With DFT (PBEsol), we obtain for a sheet of Sb2SSeTe (remark: doubtful) an ionisation energy of 5.85 eV.
With DFT-LDA, we obtain for a neutral Si vacancy in tetragonal ordered Sn0.5Si0.5O2 in P-421m (24-atom cell) (remark: doubtful: the moment doesn't fit the electron count, so bands are partly filled on this k-mesh) a total spin magnetic moment of the cell of 2.602 μB and a highest spin moment of any atom of 0.510 μB.
Calculations on Ge on the Ga site (site 2 of 8) in monoclinic ordered GaSe0.875S0.125 in Cm (1 in 16) with PBE+D3(BJ) yield an energy of substitution of 1.56 eV.
With DFT (PBE), we obtain for the layered α-LiAlO2 (11-20) surface (8.4 Å film) (remark: doubtful: it includes the strain energy of another functional's geometry) a surface energy σ of 1.99 J m-2.
In experiments on the (110) surface of W (Im-3m), the work function is 5.25 eV ((110) face, clean surface before Cs exposure). Calculations on the (110) surface of W in Im-3m (17.9 Å film) with RPBE yield an E_vac − E_F of 4.69 eV.
Calculations on Al on the Pb site in tetragonal PbSi2N4 in I-42d (1 in 4) with DFT-LDA (remark: doubtful) yield a total spin magnetic moment of the cell of 0.972 μB.
Calculations on tetragonal intermetallic TiCu2Al in P4mm with PET-OMAD-S (machine-learned potential) (remark: without LO-TO splitting) yield a highest optical phonon frequency at Γ of 300 1/cm.
Calculations on Bi on the Ag site in anti-CdI2-type Ag2F (1 in 18) with DFT (PBEsol) yield a density of states within about 0.4 eV of the Fermi energy of 0.167 states/eV per atom.
Calculations on Te substituting for Se in a sheet of NbSSe (1 in 12) with DFT (PBEsol) yield an energy of substitution of 0.65 eV.
Calculations on Sc2InAlN4 in R-3m with DFT-LDA yield a hole conductivity effective mass (directional harmonic mean) of 0.633 m0.
Calculations on a neutral Zn vacancy in trigonal calcium zinc phosphide CaZn2P2 in P-3m1 (30-atom cell, from the pure elements) with DFT (PBEsol) yield a defect formation energy of 2.29 eV.
When Na2MnCl4 (Pbam) is measured, a = 6.93, b = 11.86, c = 3.86 Å (diffraction, on the paper's own axes) and the density is 2.53 g/cm³ (Sr2PbO4 type, single crystal, flotation in toluene). Calculations on orthorhombic sodium manganese chloride Na2MnCl4 in Pbam with DFT (PBE) yield a unit-cell parameter a of 6.967 Å, a cell parameter along the b axis of 12.05 Å, a unit-cell edge length c of 3.872 Å, a mass density of 2.480 g cm⁻³, a mean NN distance of 2.621 Å and an average distance between Mn and its 6 nearest neighbours of 2.567 Å.
Calculations on a substitutional P dopant (site 1 of 2) in hexagonal Sn in P63/mmc (12.5% P) with DFT (PBEsol) (remark: doubtful) yield a density of states within about 0.4 eV of the Fermi energy of 0.216 states/eV per atom.
Calculations on the tetragonal hafnium nickel silicide HfNi2Si2 (100) surface in I4/mmm (7.4 Å film) with DFT (PBEsol) yield a surface energy σ of 2.53 J m-2.
Measurements on Al (fcc, Fm-3m) find a mean surface energy of 1.14 J/m². With DFT (PBE), we obtain for the dhcp Al (0001) surface in P63/mmc (16.5 Å film) a surface energy σ of 0.82 J m-2.
With HSEsol, we obtain for the (010) surface of γ-CsPbI3 in Pnma (9.8 Å film) an EA of 2.91 eV.
Calculations on a neutral Se vacancy in PtSeTe in P3m1 (27-atom cell) with DFT (PBEsol) yield a mean radial displacement of the defect's first coordination shell (positive outward) of 0.105 Å and a maximum host-atom displacement of 0.220 Å.
Calculations on orthorhombic vanadium molybdenum niobium oxide VMo2NbO8 in Pmmm with r2SCAN meta-GGA (remark: doubtful) yield a density of states within about 0.4 eV of the Fermi energy of 0.590 states/eV per atom.
With r2SCAN meta-GGA, we obtain for the L10 PdPt (110) surface in P4/mmm (5.8 Å film) a surface energy σ of 1.92 J m-2.
Calculations on the monoclinic aluminum tantalum oxide AlTaO4 (001) surface in C2/m (18.5 Å film) with PBE0@PBE yield an EA of 2.08 eV.
Calculations on a (10-10) film of Zr (about 11 Å thick, with Ta for the outermost Zr) with DFT-LDA yield a density of states within about 0.2 eV of the Fermi energy of 1.559 states/eV per atom.
With rev-vdW-DF2, we obtain for a sheet of WMoO6 in Pm (1 layer) (remark: doubtful) an ionisation energy of 8.40 eV.
With SevenNet-l3i5+D3(BJ) (machine-learned potential), we obtain for ZrTiO4 in P21 an average volume per atom of 10.8 Å^3/atom.
With optB88-vdW, we obtain for a sheet of monoclinic ZrSnS2Se2 in Pm (2 layers) a density of states within about 0.2 eV of the Fermi energy of 0.179 states/eV per atom.
With rSCAN, we obtain for monoclinic ordered In0.5Al1.5BP3 in Cm a hole conductivity effective mass (directional harmonic mean) of 0.403 m0.
Calculations on a neutral Ga antisite on the As site (next to 3 Al and 1 Ga) in trigonal Ga2AlPAs2 in P3m1 (24-atom cell, from the pure elements) with r2SCAN meta-GGA (remark: doubtful: it includes the strain energy of another functional's geometry) yield a defect formation energy of 2.73 eV.
With HSE06@PBE, we obtain for monoclinic GeSi2N4 in Pm a calculated largest E_g near the Fermi energy of 5.213 eV and a calculated electronic gap between occupied and empty levels of 5.213 eV.
With PET-OMat-S (machine-learned potential), we obtain for the rock-salt YS (001) surface in Fm-3m (16.4 Å film) a surface energy σ of 0.44 J m-2.
Calculations on monoclinic ruthenium nickel silicide RuNiSi2 in P21 with SevenNet-l3i5 (machine-learned potential) yield a bulk modulus B_0 of 214 GPa.
With DFT-LDA, we obtain for a sheet of rhombohedral AuBiAsBr in R3m (3 layers) a density of states within about 0.2 eV of the Fermi energy of 0.157 states/eV per atom.
With AM05, we obtain for Au substituting for Sn in BaSnZr2O6 in Pmm2 (1 in 4) a total spin magnetic moment of the cell of 0.998 μB and a highest spin moment of any atom of 0.238 μB.
With DFT (PBEsol), we obtain for F substituting for O (site 3 of 4) in a sheet of CuGaO2 (6.25% F) a distance between the outermost atomic planes of 8.998 Å, an average distance from the dopant site to its nearest neighbor of 1.835 Å and a relative change in area per atom of -0.410 %.